Simulation summary

Crystal	Space group	Case	Method	Remark	Result	expt.
Mn2Mo3Pt2Ni3	P4/mmm, no. 123	-	v2-sregTM	-	net magnetic moment 0.8 μB/atom	-
MgC2	P42/mnm, no. 136	(100) plane strained biaxially by -1.5%	r2SCANh	-	calculated band gap 3.6 eV	-
GdTe2	P4/nmm	+1% uniaxial strain along [001]	DFT-PBEsol	-	volume 29 Å³/atom	-
CaSrO4	C2/m, no. 12	at a pressure of 12 GPa	hybrid DFT (HSE06)	-	lattice constant a 6.345 Å; lattice constant b 4.719 Å; lattice constant c 4.718 Å; density 4.507 g/cm³; mean distance to the nearest neighbour 1.788 Å; mean distance from the Ca site to its 10 nearest neighbours 2.463 Å	-
Si5GeSn4	R3m, no. 160	(10-10) plane strained biaxially by -0.5%	DFT (r2SCAN)	-	lattice constant c 50.97 Å; density 4.432 g/cm³; mean distance to the nearest neighbour 2.444 Å; shortest distance from Sn to its first shell of neighbours 2.573 Å; longest distance from Sn to its first shell of neighbours 2.821 Å; strain normal to the (10-10) plane 0.280 %	-
LaIr2Sn2	I4/mmm, no. 139	lattice fixed to that of LaIr2Ga2	DFT (r2SCAN)	-	mean distance to the nearest neighbour 2.662 Å; mean distance from the Sn site to its 5 nearest neighbours 2.508 Å	-
La2Zn3Si	Fmmm, no. 69	-	r2SCAN+SOC	-	density of states within about 0.4 eV of the Fermi level 0.728 states/eV per atom	-
Sn3Pt2Se10	P-3m1, no. 164	-	mBEEF	doubtful: so small a gap may close between the k-points	calculated band gap 0.0 eV	-
post-perovskite MgGeO3	Cmcm	at 4 GPa	SCAN+rVV10	-	hole mass (harmonic mean over directions) 1.655 m_e	-
WHfS2Te2	P-3m1, no. 164	lattice fixed to that of WMoS2Te2	rSCAN	-	density of states within about 0.4 eV of the Fermi level 0.484 states/eV per atom	-
MgHgZnCdS4	Cm, no. 8	-	DFT-PBEsol	-	formation energy -0.7 eV/atom	-
post-aragonite SrCO3	-	-	DFT-PBEsol	without LO-TO splitting	highest zone-center phonon frequency 1471 cm-1	SrCO3 (Pnma): highest zone-centre phonon 1546 cm⁻¹ (298 K, Raman spectroscopy)
InGaS3	Cmc21	+1.2% biaxial strain in the (010) plane	r2SCAN+D3(BJ)	-	hole mass (harmonic mean over directions) 0.805 m_e; energy relative to the unstrained cell 2.683 meV/atom; mean in-plane stress, positive in tension 1.635 GPa	-
La6InGe2	P-62m	-	vdW-DF3-opt1	doubtful: it includes the strain energy of another functional's geometry	formation energy -0.5 eV/atom	-
MgZrPd2	I4mm, no. 107	-	DFT (r2SCAN)	-	volume 18 Å³/atom	-
W7Ni	I4/mmm, no. 139	-	DFT-PBEsol	doubtful: the average over energy may be far from the value at the Fermi level itself, and can even change the other way	density of states within about 0.2 eV of the Fermi level 0.703 states/eV per atom	-
BaCu4As2	R-3m	+0.8% biaxial strain in the (0001) plane	DFT (r2SCAN)	-	volume 18 Å³/atom	unstrained BaCu4As2 (R-3m): volume 18.09 Å³/atom (diffraction)
Ti2S	P63/mmc, no. 194	lattice fixed to that of Hf2S	hybrid DFT (HSE06)	-	calculated band gap 0.0 eV	unstrained Ti2S (Pnnm): band gap 0 eV (metallic, no gap)
MnFe3P4	Pmm2, no. 25	-	DFT (r2SCAN)	-	volume 11 Å³/atom	-
CdHgSeTe	P3m1, no. 156	-	Stillinger-Weber (force field)	-	bulk modulus 47 GPa	-
La2Pd4Pt2Al	C2/m, no. 12	uniaxial [001] strain of +1.2%	DFT-PBEsol	-	density of states within about 0.2 eV of the Fermi level 0.365 states/eV per atom; energy relative to the unstrained cell 0.934 meV/atom; uniaxial stress, positive in tension 1.343 GPa	-
LiRuS3	R-3, no. 148	-	SevenNet-l3i5 (machine-learned potential)	-	lowest optical phonon at the zone centre (negative if imaginary) 85.28 cm⁻¹	-
Cu2InBSe4	Aem2	-	DFT (r2SCAN)	doubtful: the gap is so narrow that the bands may be inverted	hole mass (harmonic mean over directions) 0.178 m_e	-
TiZr2C2	Immm, no. 71	-	MS1	-	density of states within about 0.2 eV of the Fermi level 0.494 states/eV per atom	-